DFT results

Q: What does MS-PBEl give for Pt_Ir in MoIrO6 in P4/mnc (1 out of 4) (remark: doubtful: it includes the strain energy of another functional's geometry)?
A: The substitution energy is 1.7 eV.

Q: What does DFT-PBEsol give for the (101) face of Mn2Pd3 in I4/mmm (9.0 Å thick film) (remark: not the ground state)?
A: The net magnetic moment is 1.8 μB/atom.

Task: estimate the MS0 result for the (110) surface of HfFeIrGa in F-43m (6.5 Å film).
Answer: work function 4.6 eV

Task: estimate the HSE06+D3(BJ) result for S_Cl (site 1 of 3) in ordered RuCl2.5Br0.5 in Amm2 (1 out of 20) (remark: doubtful: it includes the strain energy of another functional's geometry).
Answer: substitution energy 0.8 eV

Q: What does optB88-vdW give for La3Pt3Ge in P-1?
A: The density of states within about 0.4 eV of the Fermi level is 0.753 states/eV per atom.

Q: What does PBEsol+DMFT give for Ge_Al in La2FeAlO6 in C2/m (1 out of 4) (remark: not the ground state)?
A: The largest lasting moment of a d shell in the paramagnet is 4.718 μB and the largest instantaneous moment of a d shell is 4.745 μB.

Q: What does DFT-r2SCAN give for V3O7 in Pmmn?
A: The largest spin moment on one atom is 0.633 μB.

Q: What does MACE-MPA-0 (machine-learned potential) give for a neutral Se vacancy in TiMo3S6Se2 in Pmm2 (48-atom cell, from the pure elements) (remark: doubtful: it includes the strain energy of another functional's geometry)?
A: The formation energy is 2.3 eV.

Task: estimate the DFT-r2SCAN result for NpS2 in P4/nmm.
Answer: volume 21 Å³/atom

Task: estimate the BEEF-vdW result for neutral Ca_La in CaLaY2Ru in P4/mmm (30-atom host supercell).
Answer: density of states within about 0.4 eV of the Fermi level 1.014 states/eV per atom

Q: What does SCAN+rVV10 give for Na substituting for Ca in Ca2Al2O5 in Ima2 (1 in 8) (remark: doubtful: it includes the strain energy of another functional's geometry)?
A: The substitution energy is 4.6 eV.

Task: estimate the DFT-PBEsol result for the (10-10) face of Zr2V3Ru in P63/mmc (13.6 Å thick film).
Answer: surface energy 2.5 J/m2

Task: estimate the DFT (LDA) result for the (110) face of MgGeN2 in I-42d (5.0 Å thick film).
Answer: ionization energy 5.2 eV

Task: estimate the DFT-HSE06 result for Ba5Sr2Ca5 in C2/m.
Answer: density of states within about 0.4 eV of the Fermi level 1.238 states/eV per atom

Task: estimate the PET-OMAD-S (machine-learned potential) result for Cu4Sn in P4/nbm.
Answer: formation energy 0.1 eV/atom

In experiments on ScVO4 (I41/amd), the optical gap is 3.49 eV (77 K, lowest band of the luminescence excitation spectrum).
Task: estimate the DD-RSH-CAM result for ScVO4 in C2/c.
Answer: computed widest gap near the Fermi level 4.864 eV and computed gap between filled and empty levels 4.864 eV

Q: What does PET-MAD-S 1.6 (machine-learned potential) give for La8AgSn2 in C2/m (remark: doubtful: it relaxed to a cell whose proportions differ from the given one's by over 8%)?
A: The bulk modulus is 40 GPa.

Q: What does DFT-PBEsol give for neutral In_i in In5NP4 in Cm (30-atom host supercell)?
A: The computed widest gap near the Fermi level is 0.487 eV and the computed gap between filled and empty levels is 0.000 eV.

Q: What does DFT-r2SCAN give for Ni_Au in Y2IrAuC in P4/mmm (25% Ni substitution)?
A: The lattice constant a is 4.991 Å, the lattice constant c is 3.823 Å, the mean distance from the doped site to its 22 nearest neighbours is 3.572 Å and the change in volume per atom is -1.007 %.

Q: What does DFT-HSE06 give for the (100) face of Rb2NbO3F in I4mm (4.0 Å thick film)?
A: The ionization energy is 5.4 eV.

Task: estimate the PET-OMat-S (machine-learned potential) result for VFe2Pt3 in P4/mmm.
Answer: bulk modulus 193 GPa

Task: estimate the optPBE-vdW result for a neutral Cr vacancy in Ti2CrN3 in P-3m1 (48-atom cell).
Answer: density of states within about 0.4 eV of the Fermi level 0.395 states/eV per atom, spin polarisation near the Fermi level -4.80 %, net spin moment of the cell 15.51 μB and largest spin moment on one atom 2.386 μB

Q: What does SG4 give for CaPdPtGe2 in P4/nmm (remark: doubtful: it includes the strain energy of another functional's geometry)?
A: The formation energy is -0.8 eV/atom.

Task: estimate the r2SCAN+SOC result for Mo2Ga2C in P63/mmc.
Answer: formation energy -0.2 eV/atom